## Mg₄PBr₅ (101̄0) (space group P6̄2m), 6.8 Å film
PBE0@PBE results
ionization energy: 6.75 eV

## HgS (mercury sulfide), (110)-cut slab, about 10 Å thick
DFT-PBEsol results
ionization energy: 5.51 eV

## Sc₂Ni₂Sn (space group P4/mbm)
LDA (VWN) results
density of states within about 0.2 eV of the Fermi level: 0.704 states/eV per atom

## TiCo₆Si₂Ge₄ (space group P6̄m2)
LDA (VWN) results
density of states within about 0.4 eV of the Fermi level: 0.735 states/eV per atom

## ordered W₀.₇₅Mo₀.₂₅S₂ (space group P6̄m2), neutral missing tungsten atom (site 2 of 2), 48-atom cell
GFN1-xTB (tight binding) results
calculated gap between filled and empty levels: 0.000 eV

## ordered Mg₀.₂₅Cd₀.₂₅Zn₀.₅S (010) (space group Cm), 7.8 Å film
DFT-PBEsol results
ionization energy: 6.24 eV

## LaNiC2 (space group Amm2), (010) surface, 6.9 Å film
DFT (r2SCAN) results
density of states within about 0.2 eV of the Fermi level: 0.538 states/eV per atom

## HfTaRu₂O₈ (space group C2/m)
LAK results
net magnetic moment: 0.25 μB/atom

## Cs₃BrI₂ (space group Cmmm)
DFT-PBEsol results
volume: 43.5 Å³/atom

## diamond cubic Si (space group Fd-3m)
B3LYP results
calculated band gap: 1.88 eV
measured: band gap 1.17 eV (0 K)

## BaCP₂ (101̄0) (space group R3̄m), 6.0 Å film
MACE-MPA-0 (machine-learned potential) results
surface energy: 0.06 J/m2

## CdHgSSe (space group R3m), (11-20) surface, 8.5 Å film
HSEsol results
ionization energy: 6.24 eV

## Ge₂Si (space group Cm), silicon-site phosphorus, 1 in 10
DFT-PBEsol results
substitution energy: 0.46 eV

## ordered Ba₀.₅Sr₀.₅Pd₂As₂ (space group C2/m), neutral missing arsenic atom (site 2 of 2), 30-atom cell
DFT (r2SCAN) results
density of states within about 0.4 eV of the Fermi level: 0.449 states/eV per atom

## lautite (CuAsS)
PET-OMAD-S (machine-learned potential) results
formation energy: -0.19 eV/atom
measured: formation enthalpy -64.3 kJ/mol (at 298 K, by electromotive force measurements)

## L12 Pd₃Pt, neutral missing platinum atom, 32-atom cell
DFT-PBE results
mean outward shift of the defect site's first shell of neighbours: -0.038 Å
largest shift of a host atom: 0.038 Å

## BiSb₃Te₆ (space group Cm), neutral missing tellurium atom (site 2 of 6), 30-atom cell, from the pure elements
PET-MAD-S 1.6 (machine-learned potential) results
remark: doubtful: it includes the strain energy of another functional's geometry
formation energy: 1.23 eV

## CaCo₂P₂ (100) (space group I4/mmm), 3.8 Å film
DFT-PBEsol results
density of states within about 0.2 eV of the Fermi level: 0.907 states/eV per atom
largest spin moment on one atom: 0.000 μB

## Au (gold), substitutional manganese impurity, 1 in 27
DFT-PBEsol results
remark: doubtful
substitution energy: 0.06 eV

## In₂AlPAs₂ (space group Cm)
DFT (LDA) results
volume: 24.6 Å³/atom

## Ti6BGa2 (space group P-62m)
DFT-PBEsol results
density: 5.418 g/cm³
mean distance to the nearest neighbour: 2.509 Å
lattice constant a: 6.936 Å
lattice constant c: 3.218 Å
mean distance from Ga to its 9 nearest neighbours: 2.693 Å

## ordered ScTa₀.₅Nb₀.₅Ru₂Si₂ (space group Pm)
DFT (r2SCAN) results
mean distance from Ta to its 16 nearest neighbours: 3.014 Å
mean distance from Nb to its 16 nearest neighbours: 3.020 Å

## Bi₂Te₃ (bismuth telluride) (space group R3̄m)
MACE-MPA-0+D3(BJ) (machine-learned potential) results
volume: 33.9 Å³/atom
measured: volume 33.95 Å³/atom (diffraction)

## La₄Sb₃ (space group I4̄3d), antimony-site lead, 16.7% Pb
DFT-PBE results
remark: doubtful
density of states within about 0.4 eV of the Fermi level: 0.831 states/eV per atom